Computed values

Formula & Space group & Case & Theory & Remark & Result & experiment \\
\hline
intermetallic BaSrHgSn & #216 & Bi replacing Sn (Bi_Sn), sublattice concentration 1/8 & DFT (PBEsol) & - & ΔE_sub -0.38 eV & - \\
intermetallic Ru3CuAl2 & #164 & (11-20)-oriented surface, 8.4 Å slab & HSE06 hybrid DFT & - & work function 4.77 eV & - \\
lead zirconium oxide (PbZrO3) & #74 & Y replacing Zr (Y_Zr), sublattice concentration 1/6 & HSE06 hybrid DFT & - & ΔE_sub 2.92 eV & - \\
wurtzite MgTe & - & Cl replacing Te (Cl_Te), sublattice concentration 1/18 & r2SCAN50 & doubtful: the k-mesh, or the interpolation on it, may be too coarse & theoretical widest band gap in the vicinity of the Fermi level 3.241 eV; total magnetic moment per cell 1 μ_B; largest local spin magnetic moment μ_spin 0.026 μ_B & undoped MgTe (β, wurtzite, P63mc): band gap 3.49 eV (direct) \\
intermetallic Sc4AgAl3 & #47 & Zr replacing Sc (Zr_Sc) (next to 8 Al), sublattice concentration 1/16 & r2SCAN meta-GGA & - & ΔE_sub 0.30 eV & - \\
Sr2SiS4 & #11 & Se replacing S (Se_S) (site 2 of 3), sublattice concentration 1/16 & HSE06 hybrid DFT & - & theoretical widest band gap in the vicinity of the Fermi level 3.844 eV; theoretical energy of the lowest unoccupied state relative to the highest occupied state 3.844 eV & Sr2SiS4 (P21/m): optical gap 4.35 eV (roughly, the onset of absorption, at an unstated temperature, by diffuse reflectance, on a powder) \\
Cs2SiH6 & P-3m1 & (11-20) surface, 5.7 Å film & r2SCAN meta-GGA & - & surface energy γ 0.33 J m⁻² & - \\
double perovskite MgNd2TiO6 & - & - & DFT (PBEsol) & - & magnetization M 0.60 μB/atom & - \\
intermetallic CrAl5 & #15 & Mo replacing Cr (Mo_Cr), sublattice concentration 1/6 & MACE-MPA-0 (machine-learned potential) & - & ΔE_sub -0.93 eV & - \\
intermetallic TiTaNbRu3 & #99 & - & r2SCAN meta-GGA & - & length of lattice vector a 3.067 angstrom; lattice parameter c 9.793 angstrom; density 11.27 g/cc; average nearest-neighbor distance 2.668 angstrom; shortest interatomic contact 2.599 angstrom & - \\
Hf3Ti2Se10 & P-3m1 & Cl substituting for Se (site 3 of 5), 1 in 30 & PET-OMat-S+D3(BJ) (machine-learned potential) & - & ΔE_sub -0.89 eV & - \\
intermetallic SrAg5 & #216 & - & LAK & - & near-Fermi-level density of states (DOS, window half-width ≈ 0.4 eV) 0.422 states/eV per atom & - \\
intermetallic AgCu2Al2 & #127 & - & OFR2 & doubtful: it includes the strain energy of another functional's geometry & ΔEf -0.09 eV atom⁻¹ & - \\
CsK2ScP2O8 & #164 & - & MS0 & - & theoretical widest band gap in the vicinity of the Fermi level 4.989 eV; theoretical energy of the lowest unoccupied state relative to the highest occupied state 4.989 eV & - \\
CdZn4S2Te3 & #8 & (010)-oriented surface, 6.2 Å slab & r2SCAN meta-GGA & - & electron affinity χ 3.48 eV & - \\
hafnium platinum aluminum antimonide (Hf2Pt2AlSb) & #43 & neutral antisite Sb on the Al sublattice (Sb_Al), 24-atom host supercell, chemical potentials taken from the elemental phases & SevenNet-0 (machine-learned potential) & - & defect formation enthalpy ΔHf 0.29 eV & - \\
Hf6NbC4N3 & #8 & neutral missing Hf atom (v_Hf) (site 5 of 6), 42-atom host supercell, chemical potentials taken from the elemental phases & SG4 & doubtful: it includes the strain energy of another functional's geometry & defect formation enthalpy ΔHf 6.42 eV & - \\
intermetallic SrAg2Al2 & #139 & (100)-oriented surface, 6.5 Å slab & rev-vdW-DF2 & - & theoretical band gap Eg 0.00 eV & - \\
rock-salt TiC & Fm-3m & Cl substituting for C, 1 in 27 & SevenNet-l3i5 (machine-learned potential) & - & ΔE_sub -0.52 eV & - \\
BaSrIr4CuSb3 & #24 & - & TM & - & near-Fermi-level density of states (DOS, window half-width ≈ 0.4 eV) 0.561 states/eV per atom & - \\
In3GaP2Sb2 & #38 & - & PET-MAD-S 1.6+D3(BJ) (machine-learned potential) & - & incompressibility 56 GPa & - \\
La5Si2Sb & #69 & Ge replacing Si (Ge_Si), sublattice concentration 1/8 & DFT (PBEsol) & - & near-Fermi-level density of states (DOS, window half-width ≈ 0.4 eV) 1.186 states/eV per atom & - \\
intermetallic Mg3Pd3Ga2 & #63 & - & r2SCAN+rVV10 & - & volume per atom 16.8 A^3/atom & - \\
intermetallic MnAu3 & #139 & (100)-oriented surface, 6.0 Å slab & r2SCAN meta-GGA & doubtful & spin polarisation of the electronic states near the Fermi level -14.39 % & - \\
gold indium antimonide (Au4In3Sb3) & #156 & (11-20)-oriented surface, 9.1 Å slab & r2SCAN meta-GGA & doubtful: it includes the strain energy of another functional's geometry & surface energy γ 0.49 J m⁻² & - \\
Ti2CoNi2Si4 & P-3m1 & - & r2SCAN meta-GGA & - & near-Fermi-level density of states (DOS, window half-width ≈ 0.4 eV) 0.474 states/eV per atom & - \\
intermetallic BaSr & #164 & (10-10)-oriented surface, 7.4 Å slab & DFT-LDA & doubtful: it includes the strain energy of another functional's geometry & surface energy γ 0.38 J m⁻² & - \\
cesium lithium tin chloride (CsLiSnCl6) & #149 & (11-20)-oriented surface, 9.8 Å slab & r2SCAN meta-GGA & - & electron affinity χ 4.84 eV & - \\
lithium strontium selenide (Li2SrSe2) & #164 & - & PBEsol0 & - & theoretical widest band gap in the vicinity of the Fermi level 4.434 eV; theoretical energy of the lowest unoccupied state relative to the highest occupied state 4.434 eV & - \\
vanadium tungsten boride (V2WB6) & #191 & neutral missing B atom (Va_B), 27-atom host supercell, chemical potentials taken from the elemental phases & r2SCAN meta-GGA & - & defect formation enthalpy ΔHf -0.22 eV & - \\
CsGeTaS5 & #2 & (100)-oriented surface, 13.2 Å slab & r2SCAN meta-GGA & - & ionisation energy 5.42 eV & - \\
D019 Ti3In & #194 & Ge replacing Ti (Ge_Ti), sublattice concentration 1/18 & r2SCAN meta-GGA & - & near-Fermi-level density of states (DOS, window half-width ≈ 0.4 eV) 1.107 states/eV per atom & - \\